{"compound": "zinc-blende CuCl", "space_group": "F-43m", "method": "B3LYP", "effective isotropic shear modulus μ [GPa]": 12.1, "effective isotropic Young modulus Y [GPa]": 33.0, "isotropic Poisson's ratio": 0.365, "second-order elastic constant C11 [GPa]": 49.7, "second-order elastic constant C12 [GPa]": 36.3, "second-order elastic constant C13 [GPa]": 36.3, "experiment": "shear modulus = 8.9 GPa, Young's modulus = 24.8 GPa, Poisson's ratio = 0.396 (zincblende, Hill average from single-crystal stiffnesses, ultrasonic pulse), C11 = 45.4 GPa (sphalerite), C12 = 36.3 GPa (cubic, single crystal, 298 K)"}
{"compound": "L21 Ni2MnIn", "method": "MACE-MPA-0 (a learned potential that was trained on PBE), at its own relaxed structure and not DFT's", "E_form [eV atom⁻¹]": -0.1, "experiment": "formation enthalpy = -98 kJ/mol (give or take 0.021, by direct reaction calorimetry)"}
{"compound": "2H-WSe2", "space_group": "P63/mmc", "method": "LAK", "length of lattice vector a [Å]": 3.346, "lattice constant c [Å]": 13.804, "experiment": "a = 3.289, c = 12.988 Å"}
{"compound": "FeB-type LaSi", "method": "r2SCAN+D4", "total magnetic moment per atom [Bohr magnetons per atom]": 0.2}
{"compound": "α-SrSiO3", "method": "rVV10", "calculated smallest valence-to-conduction band separation at the same k-point [eV]": 4.35}
{"compound": "defect chalcopyrite ZnIn2Te4", "method": "r²SCAN", "E_coh [eV atom⁻¹]": 2.70}
{"compound": "monazite-type SrSeO4", "method": "optB86b-vdW", "E_form [eV atom⁻¹]": -1.8, "experiment": "formation enthalpy = -1156 kJ/mol (monoclinic)"}
{"compound": "α-Zn3P2", "method": "r2SCAN+D4", "longitudinal acoustic velocity (vL) [km/s]": 5.23, "speed of sound (shear) [km/s]": 2.91, "Debye temp. [K]": 366, "experiment": "longitudinal speed of sound = 5290 m/s, or 5.29 km/s (polycrystal, ultrasonic), transverse speed of sound = 2501 m/s (polycrystal, ultrasonic), Debye temperature = 284 K (300 K)"}
{"compound": "CdSiO3", "space_group": "P21/c", "method": "r2SCAN+rVV10", "volume per atom [Å³/atom]": 13, "experiment": "volume = 12.62 Å³/atom (293 K, diffraction)"}
{"compound": "NaSb", "space_group": "P21/c", "system": "structure from r2SCAN with the rVV10 vdW correction", "method": "G₀W₀@r2SCAN", "calculated smallest valence-to-conduction band separation at the same k-point [eV]": 1.35, "experiment": "band gap = 0.82 eV"}
{"compound": "LiSrBO3", "space_group": "P21/c", "system": "structure from r2SCAN relaxation", "method": "G₀W₀@r2SCAN", "calculated energy gap [eV]": 7.5, "experiment": "LiSrBO3 (P21/c): optical gap = 5.81 eV (powder, Gd-doped phosphor study, sol-gel, diffuse reflectance)"}
{"compound": "EuGa2Se4", "space_group": "Fddd", "method": "GGA-PBE", "E_form [eV atom⁻¹]": -1.0}
{"compound": "LiIO3", "space_group": "P63", "system": "structure from r2SCAN relaxation", "method": "r2SCAN with independent particles and r2SCAN's gap", "electronic dielectric constant": 3.99, "experiment": "electronic permittivity = 3.61 (in the basal plane, measured optical dielectric tensor)"}
{"compound": "EuZn2P2", "space_group": "P-3m1", "method": "revPBE+D3", "length of lattice vector a [Å]": 3.996, "lattice constant c [Å]": 6.703, "experiment": "a = 4.085, c = 7.002 Å (trigonal anti-La2O3 (CaAl2Si2) type, single crystal, 213 K, single-crystal X-ray diffraction)"}
{"compound": "Cu2CoSnS4", "space_group": "I-42m", "method": "r2SCAN+D3", "remark": "without LO-TO splitting", "highest-frequency Γ mode without LO–TO splitting [1/cm]": 352}
{"compound": "skutterudite CoAs3", "method": "r2SCANh", "volume per atom [Å³/atom]": 17, "experiment": "volume = 17.26 Å³/atom (diffraction)"}
{"compound": "AlBr3", "space_group": "P21/c", "method": "r2SCAN0", "calculated energy gap [eV]": 6.5}
{"compound": "monoclinic ZrO2", "space_group": "P21/c", "method": "LAK", "effective isotropic shear modulus μ [GPa]": 87.5, "effective isotropic Young modulus Y [GPa]": 229, "isotropic Poisson's ratio": 0.309, "second-order elastic constant C11 [GPa]": 340, "second-order elastic constant C12 [GPa]": 156, "second-order elastic constant C13 [GPa]": 114, "experiment": "shear modulus = 96.5 GPa (monoclinic), Young's modulus = 250 GPa (monoclinic), Poisson's ratio = 0.3 (monoclinic, ceramic)"}
{"compound": "A-type Ce2O3", "method": "HSE06+D3", "spin moment at the Ce site [Bohr magnetons]": 0.92}
{"compound": "DyAs", "space_group": "Fm-3m", "method": "DFT-LDA", "E_form [eV atom⁻¹]": -1.6, "experiment": "formation enthalpy = -78.1 kcal/mol (NaCl structure)"}
{"compound": "Nb2CAs MAX phase", "space_group": "P63/mmc", "method": "vdW-DF2", "incompressibility [GPa]": 167, "experiment": "bulk modulus = 224 GPa (295 K, synchrotron X-ray diffraction in a diamond anvil cell to 41 GPa)"}
{"compound": "KPb2Cl5", "space_group": "P21/c", "method": "HSEsol", "remark": "it relaxed far from the starting structure", "second-order elastic constant C33 [GPa]": 39.8, "second-order elastic constant C44 [GPa]": 12.7, "second-order elastic constant C66 [GPa]": 14.9}
{"compound": "MgB4", "space_group": "Pnma", "method": "RPBE", "length of lattice vector a [Å]": 5.515, "b-axis lattice constant [Å]": 4.422, "lattice constant c [Å]": 7.489, "experiment": "a = 5.464, b = 4.428, c = 7.472 Å (diffraction, on the paper's own axes)"}
{"compound": "FeSi-type MnSi", "method": "r2SCAN+D3", "E_form [eV atom⁻¹]": -0.4, "experiment": "formation enthalpy = -58.8 kJ/mol (298 K)"}
{"compound": "tetragonal Mo5Si3", "space_group": "I4/mcm", "method": "BEEF-vdW", "length of lattice vector a [Å]": 9.689, "lattice constant c [Å]": 4.917, "experiment": "a = 9.62, c = 4.9 Å (pure, not carbon-stabilised)"}
{"compound": "NaAlGe", "space_group": "P4/nmm", "method": "DFT-LDA", "length of lattice vector a [Å]": 4.098, "lattice constant c [Å]": 7.217, "experiment": "a = 4.163, c = 7.415 Å (anti-PbFCl type, single crystal, single-crystal XRD)"}
{"compound": "AlTi4N3", "space_group": "P63/mmc", "method": "vdW-DF-cx", "E_form [eV atom⁻¹]": -1.7}
{"compound": "full-Heusler Cu2MnIn", "method": "GGA-PBE", "E_form [eV atom⁻¹]": 0.1}
{"compound": "CsGdZnTe3", "space_group": "Cmcm", "method": "rVV10", "E_form [eV atom⁻¹]": -1.1}
{"compound": "Fe2(SeO3)3", "space_group": "P63/m", "method": "r2SCANh", "volume per atom [Å³/atom]": 14, "experiment": "volume = 14.04 Å³/atom (293 K, diffraction)"}
{"compound": "ferrite (Fe)", "method": "r²SCAN", "length of lattice vector a [Å]": 2.866, "experiment": "a = 2.87 Å (approximate)"}
{"compound": "BaTi5O11", "space_group": "P21/c", "method": "GGA-PBEsol", "remark": "of the electrons alone, at long wavelengths", "refractive index (RI)": 2.44, "double refraction": 0.0743}